Computed values

We ran HSE06 on Cs₂AgF₄ (space group No. 64) (r2SCAN-optimized structure) and found that its calculated energy band gap is 2.42 eV. When Cs2AgF4 (phase not stated) is measured, the optical gap is 2.2 eV (charge-transfer absorption, optical absorption).

We ran PBE0 on pyrope (Mg₃Al₂Si₃O₁₂) and found that its cell volume per atom is 9.4 Å^3/atom. As measured, it has a volume of 9.36 Å³/atom (100 K, diffraction).

When CoF₂ (space group No. 136) is calculated with optB88-vdW, the isotropic shear modulus is 31.9 GPa, the polycrystalline elastic modulus E is 87.3 GPa, the orientation-averaged Poisson's ratio is 0.369, the C11 is 123 GPa, the C12 is 106 GPa and the C13 is 89.7 GPa. Experimentally, it has a shear modulus of 39.22 GPa (rutile, 298 K, Hill average from single-crystal elastic constants, resonance) and a Poisson's ratio of 0.347 (rutile, 298 K, Hill average from single-crystal elastic constants, ultrasonic pulse).

We ran BEEF-vdW on PdSe (space group No. 135) and found that its cell volume per atom is 21.1 Å^3/atom. In the lab, PdSe (P42/mbc) shows a volume of 19.50 Å³/atom (153 K, diffraction).

We ran revTPSS on Bi₁₂SiO₂₀ (space group No. 197) and found that its a-axis length is 10.096 Å. In the lab, Bi12SiO20 (I23) shows a = 10.104 Å (cubic, 296 K).

When KPb₂Cl₅ (space group No. 14) is calculated with r²SCAN+D4 (remark: it relaxed far from the starting structure), the cell volume per atom is 27.3 Å^3/atom. When KPb2Cl5 (P21/c) is measured, the volume is 27.44 Å³/atom (diffraction).

When PbBrF (space group P4/nmm) is calculated with r²SCAN0, the calculated minimum vertical gap between the valence and conduction bands is 4.47 eV.

When B20 RuGe (space group P213) is calculated with OFR2, the cell volume per atom is 14.2 Å^3/atom.